strontium scandium niobium oxide Sr4ScNbO8 in No. 12; GGA-PBE; formation energy: -3.00 eV/atom
MgCoGeO4 in Imma; GGA-PBEsol; bulk modulus: 169 GPa
CaIMgP in No. 160; MACE-MPA-0+D3(BJ) (machine-learned potential); average volume per atom: 25.7 Å3/atom
SnSi3O8 in C2, +1% uniaxial strain along [001]; DFT-LDA; lattice parameter a: 7.006 Å; b-axis length: 6.952 Å; cell length c: 7.147 Å; calculated density: 3.158 g/cc; mean nearest-neighbour (NN) spacing: 1.645 Å; shortest Si–X distance (X in the first shell): 1.612 Å
Cr2AlB2 in Cmmm, +0.5% biaxial strain in the (100) plane; PET-OMat-S (machine-learned potential); average volume per atom: 9.5 Å3/atom
SnCSi2O8 in C2, -2.25% biaxial strain in the (001) plane; SCAN (remark: doubtful); reciprocal of the direction-averaged inverse hole effective mass: 3.572 m_0
lithium zinc arsenide LiZnAs in No. 216, on the lattice of LiZnP; GGA-PBE; bulk modulus: 87 GPa
ZB AsGa; PET-OMat-S (machine-learned potential); average volume per atom: 23.8 Å3/atom [lab value: volume = 22.59 Å³/atom (diffraction)]
GeSi3 in P3m1, -1.5% biaxial strain in the (0001) plane; r²SCAN (remark: without LO-TO splitting); maximum zone-center phonon frequency (no LO-TO splitting): 515 cm-1 [lab value: Si0.75Ge0.25 (diamond-type random alloy, Fd-3m): highest zone-centre phonon = 502 cm⁻¹ (film, 300 K, Raman scattering)]
B2 RhTi; r²SCAN; average volume per atom: 14.8 Å3/atom [lab value: RhTi (P4/mmm): volume = 14.95 Å³/atom (diffraction)]
W-Re compound WRe in No. 221, at 16 GPa; PBE+SOC; calculated energy band gap: 0.00 eV
beta-Sn3N4 in P63/m; GGA-PBE; bulk modulus: 102 GPa [lab value: Sn3N4 (γ, spinel, Fd-3m): bulk modulus = 149 GPa (equation of state)]
tantalum niobium oxide Ta3NbO10 in No. 25, +2% biaxial strain in the (100) plane; GGA-PBE; calculated energy band gap: 1.77 eV
MgPbSSe in No. 160, -1.6% biaxial strain in the (11-20) plane; GGA-PBE; reciprocal of the direction-averaged inverse hole effective mass: 0.289 m_0; elastic strain energy: 4.048 meV atom⁻¹; average in-plane stress (tensile positive): -1.704 GPa
S2Te2VW in No. 156, +4.5% biaxial strain in the (0001) plane; HSE03; largest on-site spin moment: 1.337 Bohr magnetons
CaY in Pm-3m, -2% uniaxial strain along [110]; PET-MAD-S 1.6 (machine-learned potential); elastic strain energy: 0.987 meV atom⁻¹; σ (uniaxial, tension positive): -0.344 GPa